Calculated properties

compound  space group  system  functional  remark  result  lab value
hexagonal CNTaV  P-6m2  -  DFT (r2SCAN)  -  V/N 11.6 Å^3/atom  -
V3Co  Pm-3n  -  DFT-PBE  doubtful  electronic DOS in a window of about ±0.2 eV centered on the Fermi energy 0.736 states/eV per atom  -
orthorhombic InI (indium(I) iodide)  Cmcm  -  DFT-PBEsol  -  hole eff. mass (directional harmonic avg.) 0.190 m0; G_Hill 11.07 GPa; aggregate Young's modulus Y (VRH) 28.26 GPa; polycrystalline Poisson's ratio ν (Hill average) 0.276; vL (polycrystal) 2.486 km s⁻¹  -
c-boron arsenide  -  +0.8% uniaxial strain parallel to [001]  GFN1-xTB (tight binding)  -  E(ε) − E(0) 0.656 meV per atom; stress along the uniaxial loading direction (positive for tension) 1.986 GPa  -
tetragonal HfPtRuSi2  I-4m2  -  PBE+SOC  doubtful: it includes the strain energy of another functional's geometry  enthalpy of formation -0.76 eV per atom  -
tetragonal AuGa  P4/nmm  -  DFT-PBEsol  -  V/N 17.0 Å^3/atom  AuGa (Pnma): volume 17.14 Å³/atom (diffraction)
trigonal SiC (silicon carbide)  P3m1  +1.5% biaxial (0001) strain at constant perpendicular cell length  DFT-PBE  -  E(ε) − E(0) 7.878 meV per atom; average in-plane stress (σxx + σyy)/2 (tensile > 0) 7.665 GPa  -
α-zirconium  P6_3/mmc  +2.4% uniaxial strain parallel to [11-20]  DFT-PBEsol  -  electrical resistivity at 300 K 60.2 μΩ-cm  unstrained Zr (α, P63/mmc): resistivity 41 μΩ cm (293 K)
cubic antiperovskite ClNa3O  -  +1.5% biaxial (001) strain at constant perpendicular cell length  optB86b-vdW  -  E(ε) − E(0) 2.025 meV per atom; average in-plane stress (σxx + σyy)/2 (tensile > 0) 1.265 GPa  -
GaBNP  P3m1  -  DFT-PBEsol  -  hole eff. mass (directional harmonic avg.) 0.393 m0; G_Hill 119.2 GPa; aggregate Young's modulus Y (VRH) 288.9 GPa; C11 352.2 GPa; C12 79.92 GPa  -
cubic AlB3N4  P-43m  [110], [001] shear strain component = +1.12%  hybrid DFT (HSE06)  -  computed bandgap 4.89 eV  -
CoCuAl3  P3m1  -  EAM (force field)  without LO-TO splitting  highest optical phonon frequency at Γ 319 1/cm  -
tetragonal ordered Mg0.5Zn0.5O  P4/mmm  +2.4% biaxial (001) strain at constant perpendicular cell length  PW91  -  computed Eg^dir 2.273 eV  Mg0.5Zn0.5O (alloy, P63mc): band gap 4.5 eV (film)
B1 cesium chloride  -  -  DFT (LDA)  -  B0 20 GPa  CsCl (phase not stated): bulk modulus 18.2 GPa (298 K, adiabatic, from single-crystal elastic constants, ultrasonic)
β-silicon nitride  -  initial structure: P63  DFT-PBEsol  without LO-TO splitting  highest optical phonon frequency at Γ 1041 1/cm  highest zone-centre phonon 1045 cm⁻¹ (beta, ceramic, 300 K, micro-Raman)
tetragonal ordered BeTe0.5S0.5  P-4m2  -  DFT-PBEsol  -  G_Hill 50.38 GPa; aggregate Young's modulus Y (VRH) 123.3 GPa; highest zone-center phonon frequency of the computed cell 613.6 1/cm; formation energy referenced to the F-43m phases of BeTe and BeS 99.03 meV per atom; polycrystalline Poisson's ratio ν (Hill average) 0.223; vL (polycrystal) 5.862 km s⁻¹  -
rock-salt barium telluride  Fm-3m  -  DFT (LDA)  -  computed bandgap 1.32 eV  -
tetragonal GeSi5  I-4m2  -  GFN1-xTB (tight binding)  -  V/N 22.3 Å^3/atom  -
tetragonal CuKTe  P4/nmm  -  DFT (LDA)  -  conduction-band effective mass 0.31 m0  -
tetragonal AgCu2Pt  I-4m2  -  DFT (r2SCAN)  -  orientation-averaged ρλ product 9.544 10⁻¹⁶ Ω m²; in-plane ρλ product 9.586 10⁻¹⁶ Ω m²; ρλ figure of merit for c-axis transport 9.461 10⁻¹⁶ Ω m²; polycrystalline Poisson's ratio ν (Hill average) 0.406  -
tetragonal Ag4Sc  I4/m  -  PET-OMAD-S (machine-learned potential)  -  C44 68.86 GPa; polycrystalline Poisson's ratio ν (Hill average) 0.331; vL (polycrystal) 4.219 km s⁻¹; polycrystalline transverse sound velocity 2.123 km s⁻¹; Debye temperature ΘD from the average sound velocity 274.8 K  -
γ-titanium aluminide  P4/mmm  pressurized to 15 GPa  DFT-PBEsol  without LO-TO splitting  highest optical phonon frequency at Γ 373 1/cm  -
trigonal Al3N2P  P3m1  -  DFT-PBEsol  without LO-TO splitting  highest optical phonon frequency at Γ 693 1/cm  -
trigonal AlHSiSr  P3m1  -  rev-vdW-DF2  -  hole eff. mass (directional harmonic avg.) 0.906 m0  -